Calculated properties

Within TPSS, cubic SrZrO3 [Pm-3m] is found to have a theoretical E_gap of 3.43 eV. Within DFT-r2SCAN, rhombohedral Cd2TiSnO6 [R3] (+1.6% biaxial strain in the (0001) plane) (remark: doubtful) is found to have an E_strained − E_unstrained of 6.272 meV/atom. Within DFT-PBE, C54-TiSi2 (at 12 GPa) is found to have a D(E) averaged from about 0.2 eV below to about 0.2 eV above EF of 0.345 states/eV per atom. hexagonal WHfSe2Te2 [P-6m2] was studied in r²SCAN+D3(BJ), where its E_f equals -0.55 eV per atom. Within DFT-PBEsol, orthorhombic WSn3O8 [Pmmm] is found to have an a-axis lattice constant of 3.174 Å, a lattice parameter b of 6.755 Å, a c of 6.855 Å, a D_calc of 7.547 g/cc, an average distance from each atom to its closest neighbor of 2.036 Å and a min. W–1NN distance of 1.940 Å. zinc-blende ZnS [F-43m] was studied in DFT-r2SCAN, where its hole effective mass (harmonic mean over directions) equals 0.394 m_e. In experiments on it, the hole mass is 0.59 m_e (zincblende, 300 K). rhombohedral Cd3ZnS3Se [R3m] (+2.4% biaxial strain in the (10-10) plane, other dimensions held) was studied in DFT-PBEsol, where its lowest zone-centre optic mode frequency (negative when imaginary) equals 53.82 1/cm. Within EAM (force field), W2AgPt [Pmm2] (remark: without LO-TO splitting) is found to have a top zone-centre optical mode of 184 1/cm. monoclinic Ti2Nb5 [C2/m] (-2% biaxial strain in the (001) plane) was studied in DFT-PBE, where its distance from niobium to the furthest atom in its first coordination sphere equals 3.395 Å and its ε⊥ (normal to the (001) plane) equals 2.318 %. trigonal Cd2SSe [P3m1] (+0.75% biaxial strain in the (0001) plane) was studied in PBE+D4, where its mean atomic volume equals 27.2 A^3/atom. hexagonal GaN [P63/mmc] was studied in DFT-PBE (remark: without LO-TO splitting), where its top zone-centre optical mode equals 641 1/cm. In the lab, GaN (F-43m) shows a highest zone-centre phonon of 552 cm⁻¹. antifluorite K2Te (+1.8% shear strain between [001] and [110]) was studied in DFT-PBE, where its E_strained − E_unstrained equals 0.306 meV/atom and its stress in shear equals 0.116 GPa. Within DFT (LDA), ScF3 [Pm-3m] (remark: doubtful; without LO-TO splitting) is found to have a top zone-centre optical mode of 495 1/cm. As measured, it has a highest zone-centre phonon of 520 cm⁻¹ (powder, infrared absorption band). InB4N5 [R3m] was studied in DFT-PBEsol, where its D(E) averaged from about 0.2 eV below to about 0.2 eV above EF equals 0.202 states/eV per atom. Within DFT-r2SCAN, hexagonal BaSrMn2O6 [P-6m2] (spins alternating (0001) planes) is found to have a D_calc of 5.447 g/cc and an average distance from each atom to its closest neighbor of 2.064 Å. tetragonal Ag2PdPbO4 [I-4m2] was studied in SevenNet-0 (machine-learned potential), where its E_f equals -0.36 eV per atom. Within DFT-PBEsol, trigonal CSi7 [P3m1] is found to have a D(E) averaged from about 0.2 eV below to about 0.2 eV above EF of 0.106 states/eV per atom. Within HSE06@PBE, K6ZnTe4 [P63mc] is found to have a theoretical smallest direct gap of 2.296 eV. Within DFT-PBEsol, tetragonal CuZn2O3 [I-4m2] is found to have a D_calc of 5.760 g/cc, an average distance from each atom to its closest neighbor of 1.960 Å, an a-axis lattice constant of 3.189 Å and a mean bond length between the Cu site and its 4 nearest neighbours of 1.958 Å. Within DFT-r2SCAN, orthorhombic Pb3TiZr2O9 [Cmmm] (at 6 GPa) is found to have a mean atomic volume of 13.3 A^3/atom. orthorhombic BeSnCTe [I212121] (at 4.5 GPa) was studied in MACE-MPA-0 (machine-learned potential), where its mean atomic volume equals 18.1 A^3/atom. beta-SbO2 [C2/c] (-3% uniaxial strain along [100]) was studied in DFT-PBEsol, where its distance from antimony to the furthest atom in its first coordination sphere equals 2.207 Å and its average transverse strain equals 0.622 %. cubic PtMg2 [Fm-3m] (on the lattice of PtIn2) was studied in DFT-PBE (remark: without LO-TO splitting), where its top zone-centre optical mode equals 230 1/cm. YScAl2N4 [Pmm2] (-4.5% uniaxial strain along [100]) was studied in DFT-PBEsol, where its distance from nitrogen to the furthest atom in its first coordination sphere equals 2.311 Å and its average transverse strain equals 0.910 %. Ta2WCo9 [R3m] (+1.5% uniaxial strain along [11-20]) was studied in r²SCAN+rVV10, where its D(E) averaged from about 0.4 eV below to about 0.4 eV above EF equals 0.832 states/eV per atom, its E_strained − E_unstrained equals 3.042 meV/atom and its uniaxial normal stress (compression negative) equals 5.698 GPa. LiAlO2 [Pna21] (on the lattice of LiGaO2) was studied in DFT (LDA), where its theoretical E_gap equals 4.59 eV. monoclinic W4S7Se [Pm] (-0.5% uniaxial strain along [010]) was studied in rev-vdW-DF2, where its hole effective mass (harmonic mean over directions) equals 0.654 m_e. orthorhombic ScCuSTe [Pmm2] (-2% uniaxial strain along [001]) was studied in DFT-PBEsol, where its E_strained − E_unstrained equals 1.500 meV/atom and its uniaxial normal stress (compression negative) equals -1.122 GPa. Within DFT-PBEsol, layered LiTiO2 (-1.6% uniaxial strain along [1-100]) is found to have a mean atomic volume of 8.8 A^3/atom. tetragonal Ba2NbTiO6 [P4/mmm] was studied in DFT-PBEsol, where its a-axis lattice constant equals 5.686 Å, its c equals 4.033 Å, its D_calc equals 6.513 g/cc, its average distance from each atom to its closest neighbor equals 2.177 Å, its min. Ti–1NN distance equals 2.007 Å and its distance from titanium to the furthest atom in its first coordination sphere equals 2.016 Å. tetragonal Pb3Hf2SnO9 [P4/mmm] (at 3 GPa) was studied in DFT-PBEsol, where its theoretical E_gap equals 2.46 eV. K2SbNbO6 [Fm-3m] was studied in DFT-PBE, where its E_f equals -2.06 eV per atom.